Computed values

* tetragonal Cu3IrTi4 in No. 99: r2SCAN-L atomic volume 14.6 A^3/atom
* Mo in Im-3m, +3% uniaxial strain along [001]: r2SCAN-L atomic volume 16.0 A^3/atom [observed: unstrained Mo (Im-3m): volume = 15.58 Å³/atom (diffraction)]
* tetragonal AgCuSn4 in No. 123: r2SCAN+D3(BJ) atomic volume 23.4 A^3/atom
* SrV2O6 in C2/m: r2SCAN+D3(BJ) atomic volume 12.8 A^3/atom [observed: SrV2O6 (Pnma): volume = 12.49 Å³/atom (diffraction)]
* orthorhombic CaN2Ti in No. 59: GGA-PBEsol atomic volume 13.1 A^3/atom [observed: volume = 13.41 Å³/atom (293 K, diffraction)]
* A15 PtTi3, biaxially strained by +1% in the (111) plane: DFT-LDA atomic volume 15.2 A^3/atom [observed: unstrained PtTi3 (Pm-3n): volume = 15.91 Å³/atom (diffraction)]
* trigonal BaCu2MgP2 in No. 164, biaxially strained by +1% in the (11-20) plane: r²SCAN atomic volume 19.0 A^3/atom
* RbAgPbF6 in P312: BEEF-vdW atomic volume 21.9 A^3/atom
* TaIr5Al4 in P4/mmm: DFT-LDA atomic volume 13.5 A^3/atom
* CdZn3SnO6 in R3m: PBEsol0+SOC atomic volume 12.2 A^3/atom
* tetragonal GeLa2MoO8 in No. 82, biaxially strained by +1.6% in the (001) plane: SevenNet-0 (machine-learned potential) atomic volume 14.2 A^3/atom
* TiNb3Si8 in Cm: r²SCAN atomic volume 14.8 A^3/atom
* orthorhombic AlGa3P3Sb in No. 38: GFN1-xTB (tight binding) atomic volume 23.4 A^3/atom
* cubic Mg3Y in No. 221: WC atomic volume 24.8 A^3/atom
* monoclinic AlGa3N3Sb in No. 6: HISS atomic volume 15.4 A^3/atom
* tetragonal GeRu2Si7W2 in No. 99: GGA-PBEsol atomic volume 13.3 A^3/atom